crystal & space group & expt. & method & cell volume per atom [Å3/atom] \\
\hline
fluorite-type SrCl2 & Fm-3m & volume = 28.30 Å³/atom (diffraction) & GGA-PBE & 29 \\